formula  symmetry  system  method  volume per atom [A^3/atom]  measured
NiPdGe2  P21/m  1 + 1 superlattice  vdW-DF-cx  14.8  -
Li2MgGeO4  C2/m  -  PBEsol  8.8  -
AgPb  P4/mmm  1 + 1 superlattice  PBEsol  22.9  -
Ga3AlP2SbAs  Cm  3 + 3 superlattice  r2SCAN  22.9  -
LuSc  P-6m2  -  PBE+U  26.9  -
AlAg  P4/mmm  1 + 1 superlattice  EAM (force field)  16.7  AlAg (R-3m): volume = 17.18 Å³/atom (diffraction)
SnGeS3Se  P3m1  2 + 2 superlattice  PET-MAD-S 1.6+D3(BJ) (machine-learned potential)  22.1  -
ordered Sn0.25Ge0.75Te  Cm  -  r2SCAN  29.2  -
NbTiN2  P-3m1  -  PBE  10.4  -
wurtzite HgSe  P63mc  -  WC  29.4  HgSe (F-43m): volume = 28.15 Å³/atom (diffraction)
B1 AgCl  -  -  r²SCAN+D3(BJ)  20.8  volume = 21.33 Å³/atom (diffraction)
In4P2SbAs  P-4m2  2 + 2 superlattice  PBE  29.6  -
Al2Ga2N2PAs  Pm  1 + 1 superlattice  MACE-MPA-0 (machine-learned potential)  16.0  -
PdBrCl  R-3m  4 + 4 superlattice  rev-vdW-DF2  22.5  -
hexagonal close-packed Ti  -  -  revPBE  17.7  volume = 17.66 Å³/atom (diffraction)
hcp Sc  -  -  PBE  24.6  volume = 25.00 Å³/atom (diffraction)
ordered NbAs0.5P0.5  Pmn21  2 + 2 superlattice  MACE-MPA-0 (machine-learned potential)  16.5  -
Cu2InGaO4  P-3m1  1 + 1 superlattice  LDA  12.1  -
Mn2CoNiSi2  P-3m1  2 + 2 superlattice  PET-OMat-S (machine-learned potential)  11.4  -
Hf2S2TeSe  P3m1  3 + 3 superlattice  PBE+D3(BJ)  23.9  -
CaPbSn2F4I4  P4mm  2 + 2 superlattice  LDA  23.8  -
CsLaHf2O6  Amm2  -  PBE  14.7  -
CoNiPtCu3  P3m1  1 + 1 superlattice  PBEsol  11.9  -
Mg2SeS  P4/mmm  1 + 1 superlattice  PET-OMAD-S (machine-learned potential)  18.8  -